First-principles data

compound; symmetry; system; method; remark; result; measured
SrFeCoSi2; I-4m2, tetragonal; (001) biaxial strain, ε = +1.5%; r2SCAN; -; computed band gap 0.00 eV; -
VW; Pm-3m, cubic; -; RPA@r2SCAN; -; energy relative to the Cmmm structure 19.33 meV/atom; -
Hf2Zr2Al3; P6/mmm; -; HSE06; -; volume 19.5 Å³/atom; -
MgYLu2O; P4/mmm; -; PBEsol; -; volume 20.7 Å³/atom; -
MgTi2Sn; P4/mmm, tetragonal; -; LDA; -; volume 17.5 Å³/atom; -
Ti6BAs2; P-62m, hexagonal; -; r2SCAN; -; computed band gap 0.00 eV; -
Ge4AsP3; I4mm, tetragonal; at a pressure of 9 GPa; r2SCAN; without LO-TO splitting; highest zone-center phonon frequency 361 cm-1; -
magnesium fluosilicate; Fm-3m, cubic; -; AFQMC; -; cohesive energy 5.050 eV/atom; -
La2SH4; R-3m, rhombohedral; -; PET-OMat-S+D3(BJ) (machine-learned potential); without LO-TO splitting; highest zone-center phonon frequency 1130 cm-1; -
SrLa2TiO6; R-3, rhombohedral; -; LDA; doubtful: it includes the strain energy of another functional's geometry; formation energy -3.57 eV/atom; -
CsKCd2P2; P-3m1, trigonal; -; PET-OMat-S (machine-learned potential); -; volume 31.3 Å³/atom; -
SnHfV2S8; P2/m, monoclinic; -; rVV10; -; volume 20.6 Å³/atom; -
Zn5Se4Te; R3m, rhombohedral; -; HSE06; -; lowest optical phonon at the zone centre (negative if imaginary) 34.94 cm⁻¹; -
AlSiP; P3m1, trigonal; -; QSGW; -; computed smallest direct gap 2.955 eV; -
Cd5HgS2Te4; P3m1, trigonal; -; WC; doubtful: it includes the strain energy of another functional's geometry; formation energy -0.38 eV/atom; -
Sn4MgS5; R-3m, rhombohedral; -; r2SCAN; without LO-TO splitting; highest zone-center phonon frequency 276 cm-1; -
BeSnPAs; I212121; -; r2SCAN; -; "transverse speed of sound in a polycrystal 3.311 km/s; elastic Debye temperature 395.1 K"; -
Mg2Sb2S4BrCl; Cm, monoclinic; -; mBEEF; -; formation energy -1.03 eV/atom; -
HgZnSe2; P3m1; on the lattice of HgZnS2; LC-ωPBE; -; computed band gap 5.57 eV; -
NbMoSi2; Imm2; -; r2SCAN; -; formation energy -0.24 eV/atom; -
lead disulfide; I4/mcm, tetragonal; -; r2SCAN; -; highest zone-centre vibration of the computed cell 496.8 cm⁻¹; -
FeRh3Al2; P4/mmm; +3% uniaxial strain along [100]; r2SCAN; -; net magnetic moment 0.74 μB/atom; -
ScCo2Sn; Fm-3m, cubic; at a pressure of 5 GPa; r2SCAN; -; volume 14.3 Å³/atom; ScCo2Sn (Fm-3m) at ambient pressure: volume 14.81 Å³/atom (diffraction)
WMo2; P-1, triclinic; (010) biaxial strain, ε = +3%; HSE06; -; "density of states within about 0.2 eV of the Fermi level 0.408 states/eV per atom; energy relative to the unstrained cell 43.13 meV/atom; mean in-plane stress, positive in tension 14.15 GPa"; -